First-principles data

When Co3Sn2S2 (R-3m) is calculated with OFR2, the cell parameter a is 5.326 Å and the unit-cell parameter c is 12.973 Å. Experiment gives Co3Sn2S2 (R-3m) a = 5.37, c = 13.193 Å (295 K, powder neutron diffraction).
We ran PBE+U on HgCr2S4 (Fd-3m) and found that its cell parameter a is 10.410 Å. When HgCr2S4 (Fd-3m) is measured, a = 10.206 Å (spinel).
When hexagonal cuprous hydride (#186) is calculated with r²SCAN+D3, the cell parameter a is 2.807 Å and the unit-cell parameter c is 4.502 Å. In the lab, it shows a = 2.893, c = 4.614 Å (diffraction).
When hexagonal Laves phase CaMg$_{2}$ is calculated with rev-vdW-DF2, the cell parameter a is 6.217 Å and the unit-cell parameter c is 9.957 Å. Measurements on CaMg2 (P63/mmc) find a = 6.2, c = 10.2 Å (C14).
We ran revPBE+D3 on orthorhombic Cd1 Cs1 Se3 Sm1 (#63) and found that its cell parameter a is 4.272 Å, its lattice constant b is 15.900 Å and its unit-cell parameter c is 11.157 Å. Measurements on it find a = 4.3, b = 15.779, c = 11.201 Å (153 K, diffraction, on the paper's own axes).
When cubic Ga4 Mn1 (#229) is calculated with revPBE, the cell parameter a is 5.637 Å. As measured, it has a = 5.596 Å (cubic PtHg4 type, 300 K, powder X-ray diffraction).
We ran r²SCAN0 on chalcopyrite CdSnP2 (I-42d) and found that its cell parameter a is 5.908 Å and its unit-cell parameter c is 11.519 Å. Experiment gives it a = 5.9 Å.
When CsH2PO4 (P21/m) is calculated with r²SCAN+D4, the cell parameter a is 4.899 Å, the lattice constant b is 6.251 Å, the unit-cell parameter c is 7.815 Å and the angle between the a and c axes is 107.99 degrees. In the lab, CsH2PO4 (P21/m) shows a = 7.899, b = 6.325, c = 4.89 Å (200 K, experimental value quoted from Frazer et al., on the paper's own axes).
When monoclinic Eu1 Ge1 K1 S4 (#4) is calculated with r²SCAN, the cell parameter a is 6.665 Å, the lattice constant b is 6.752 Å, the unit-cell parameter c is 8.613 Å and the angle between the a and c axes is 107.41 degrees.
We ran rev-vdW-DF2 on K2AgVS4 (Fddd) and found that its cell parameter a is 5.761 Å, its lattice constant b is 12.819 Å and its unit-cell parameter c is 21.997 Å. In the lab, it shows a = 5.807, b = 12.939, c = 22.296 Å (diffraction, on the paper's own axes).
When chalcopyrite manganese germanium diarsenide is calculated with r²SCANh, the cell parameter a is 5.845 Å and the unit-cell parameter c is 11.055 Å.
When trigonal In3 Pd2 (#164) is calculated with optB88-vdW, the cell parameter a is 4.595 Å and the unit-cell parameter c is 5.628 Å. Experimentally, it has a = 4.537, c = 5.508 Å.
When scheelite-type lithium gadolinium tetrafluoride is calculated with r²SCAN, the cell parameter a is 5.208 Å and the unit-cell parameter c is 10.959 Å.
We ran rev-vdW-DF2 on hexagonal Ag1 Gd1 Ge1 (#189) and found that its cell parameter a is 7.182 Å and its unit-cell parameter c is 4.227 Å. Experiment gives Ag1 Gd1 Ge1 (P-62m) a = 7.165, c = 4.234 Å (diffraction).
When cubic nickel(II) chromite (#227) is calculated with LDA, the cell parameter a is 8.073 Å. In experiments on NiCr2O4 (Fd-3m), a = 8.32 Å (H1_1 (spinel type), diffraction).
We ran optB86b-vdW on orthorhombic As1 S4 Tl3 (#62) and found that its cell parameter a is 8.906 Å, its lattice constant b is 10.811 Å and its unit-cell parameter c is 9.123 Å. Measurements on it find a = 8.894, b = 10.855, c = 9.079 Å (diffraction, on the paper's own axes).